Calculated properties

r2SCAN meta-GGA gives HfZn₃ (Pm3̄m, no. 221) a computed energy band gap of 0.00 eV. r2SCAN meta-GGA predicts that Ni4Zn3Ga (P4/mmm) has a computed energy band gap of 0.00 eV. HSE06 hybrid DFT gives osarsite (OsAsS) (P2₁/c, no. 14) a computed energy band gap of 1.40 eV. Measurements on it find a band gap of 1.3 eV (powder, 300 K, optical). HSE06 hybrid DFT gives Na₃BN₂ (P4₂/mnm, no. 136) a computed energy band gap of 2.61 eV. HSE06 hybrid DFT gives strontium titanium trioxide (R3̄c, no. 167) a computed energy band gap of 3.40 eV. Experimentally, SrTiO3 (perovskite) has a band gap of 3.2 eV (n-type anode, band-gap light photon energy). r2SCAN meta-GGA gives Ta₂Co₃OsBe₂ (Pn3̄m, no. 224) a computed energy band gap of 0.00 eV. HSE06 hybrid DFT gives KGaB₂O₅ (C2, no. 5) a computed energy band gap of 6.20 eV. HSE06 hybrid DFT gives Au₃TeBr (R3m, no. 160) a computed energy band gap of 2.27 eV. HSE06 hybrid DFT predicts that LiY₂CuTe₄ (R3m, no. 160) has a computed energy band gap of 1.24 eV. DD-r2SCANH with spin-orbit coupling gives Ba₃Bi₂TeO₉ (P3̄c1, no. 165) a computed energy band gap of 2.85 eV. DD-r2SCANH with spin-orbit coupling predicts that yttrium oxide iodide (P4/nmm, no. 129) has a computed energy band gap of 4.99 eV. HSE06 hybrid DFT predicts that LB4 (I4₁cd, no. 110) has a computed energy band gap of 7.50 eV. Measurements on Li2B4O7 (I41cd) find an optical gap of 7.3 eV (absorption edge). DFT (PBE) predicts that TiNI (Pmmn) has a computed energy band gap of 0.00 eV. HSE06 hybrid DFT predicts that NaBi(BO₃)₂ (R3̄, no. 148) has a computed energy band gap of 3.18 eV. DD-r2SCANH gives calcium dioxide (I4/mmm, no. 139) a computed energy band gap of 6.81 eV. DFT (PBE) predicts that LaHSe (P6₃/mmc, no. 194) has a computed energy band gap of 2.07 eV.